Crystal	Space group	System	Theory	Remark	Result	expt.
yavapaiite-type BaZrP₂O₈	-	F-for-O substitution (site 3 of 3), 1 of 24 replaced	HSE06 hybrid DFT	-	computed largest eigenvalue gap in the neighborhood of the Fermi level 4.755 eV; computed E_gap (HOMO-LUMO) 1.472 eV; cell spin magnetic moment 1 μ_B; maximum atom-resolved spin moment 0.463 μ_B	-
CuSiO3	Pmma	Ti substituting for Si, 25% Ti	CAM-B3LYP	not the ground state	computed largest eigenvalue gap in the neighborhood of the Fermi level 6.936 eV; computed E_gap (HOMO-LUMO) 6.936 eV; cell spin magnetic moment 4 μ_B; maximum atom-resolved spin moment 0.776 μ_B	undoped CuSiO3 (dehydrated dioptase, R-3): band gap 3.52 eV (powder, 300 K, UV-VIS reflectance)
rhombohedral LaGaO₃	-	Nd-for-La substitution, 1 of 6 replaced	DFT (PBEsol)	-	computed largest eigenvalue gap in the neighborhood of the Fermi level 1.363 eV; computed E_gap (HOMO-LUMO) 0.539 eV	undoped LaGaO3 (Pnma): band gap 4.4 eV
IrGeP	Pmn2₁	neutral vacancy on the Ge sublattice, cell size N_atoms = 24	CAM-B3LYP	-	computed largest eigenvalue gap in the neighborhood of the Fermi level 2.914 eV; computed E_gap (HOMO-LUMO) 2.914 eV	-
MgCdHgTe3	Cm	Al substituting for Hg, 1 in 6	HSE06 hybrid DFT	-	computed largest eigenvalue gap in the neighborhood of the Fermi level 1.434 eV; computed E_gap (HOMO-LUMO) 0.000 eV	-
W3MoS8	P-6m2	neutral S-on-Mo antisite, 48-atom cell	DFT-LDA	-	computed largest eigenvalue gap in the neighborhood of the Fermi level 0.358 eV; computed E_gap (HOMO-LUMO) 0.000 eV	Mo0.25W0.75S2 (alloy, P63/mmc): band gap 2.27 eV (1 layer, 300 K, scanning tunnelling spectroscopy)
Pt₃S₂Se₄	-	isolated sheet	HSEsol	-	computed largest eigenvalue gap in the neighborhood of the Fermi level 2.007 eV; computed E_gap (HOMO-LUMO) 2.007 eV	-
Sc₂GaAlN₄	Pm	-	HSE06 hybrid DFT	-	computed largest eigenvalue gap in the neighborhood of the Fermi level 3.805 eV; computed E_gap (HOMO-LUMO) 3.805 eV	-